{"compound": "vacancy-ordered double perovskite Cs₂TiCl₆", "system": "O_Cl defect, 1 in 24", "experimental value": "Cs2TiCl6 (Fm-3m): optical gap = 2.54 eV (film, optical absorption onset)", "method": "PBE0", "theoretical largest E_g near the Fermi energy [eV]": 3.040, "theoretical HOMO-LUMO gap [eV]": 1.127, "total magnetization of the cell [Bohr magnetons]": 1, "largest local spin magnetic moment μ_spin [Bohr magnetons]": 0.390}
{"compound": "ScTaO₄(100) slab", "space_group": "I4̄m2", "system": "5.9 Å film", "method": "r2SCAN meta-GGA", "VBM depth below vacuum [eV]": 6.5}
{"compound": "PdSb2", "space_group": "Pa-3", "system": "neutral Sb interstitial, 24-atom cell", "method": "DFT (PBEsol)", "density of states within about 0.4 eV of the Fermi energy [states/eV per atom]": 0.397}
{"compound": "InGaAlP₃(010) slab", "space_group": "Imm2", "system": "4.0 Å film", "method": "HSE06@PBE", "theoretical E_g (direct) [eV]": 2.521}
{"compound": "TaW₂Mo(010) slab", "space_group": "Cmm2", "system": "6.8 Å film", "method": "DFT-LDA", "density of states within about 0.2 eV of the Fermi energy [states/eV per atom]": 0.952}
{"compound": "ordered Mg₀.₁Zn₀.₁Cd₀.₈Se", "space_group": "Pm", "method": "DFT (PBEsol)", "remark": "doubtful: it includes the strain energy of another functional's geometry", "ΔE_mix vs. Cm MgCd₄Se₅ and Cm ZnCd₄Se₅ [meV per atom]": -0.290}
{"compound": "HfZr₂Se₆", "space_group": "R3̄", "system": "freestanding sheet, 3 layers", "method": "PBE+D3(BJ)", "remark": "doubtful: the gap is so narrow that the bands may be inverted", "orientationally averaged effective hole mass (harmonic average) [m0]": 0.178}
{"compound": "LiCdSn(112̄0) slab", "space_group": "P6₃/mmc", "system": "7.2 Å film", "method": "DFT (PBEsol)", "surface formation energy [J/m²]": 0.5}
{"compound": "BiSbTe₃", "space_group": "R3m", "system": "freestanding sheet, 2 layers", "method": "PBE+D3(BJ)", "mean nearest-neighbour distance [angstrom]": 3.056, "thickness t measured between outermost atomic centres [angstrom]": 17.58, "avg. interlayer spacing [angstrom]": 10.11}
{"compound": "ordered MnSb₀.₇₅As₀.₂₅", "space_group": "P6̄m2", "method": "DFT (PBE)", "atomic volume [Å³/atom]": 19}
{"compound": "ordered PbS₀.₅Se₀.₅(110) slab", "space_group": "P4/mmm", "system": "12.0 Å film", "method": "DFT-LDA", "remark": "doubtful: it includes the strain energy of another functional's geometry", "surface formation energy [J/m²]": 0.4}
{"compound": "Sc2Nb2Al3GaSb4", "space_group": "Cm", "method": "DFT (PBEsol)", "ΔH_f [eV/atom]": -0.3}
{"compound": "Ru2B3", "space_group": "P63/mmc", "method": "DFT (PBEsol)", "density of states within about 0.2 eV of the Fermi energy [states/eV per atom]": 0.204}
{"compound": "TiIrBr₆", "space_group": "C2", "system": "freestanding sheet, 1 layer", "method": "HSE06 hybrid DFT", "electron affinity χ [eV]": 4.2}
{"compound": "ordered GaTe₀.₅Se₀.₂₅S₀.₂₅", "space_group": "P3m1", "method": "PBEsol+D3(BJ)", "theoretical largest E_g near the Fermi energy [eV]": 0.251, "theoretical HOMO-LUMO gap [eV]": 0.251}
{"compound": "Nb(311) slab", "system": "5.0 Å film", "experimental value": "work function = 4.29 eV ((311) face)", "method": "PW91", "work function φ [eV]": 3.7}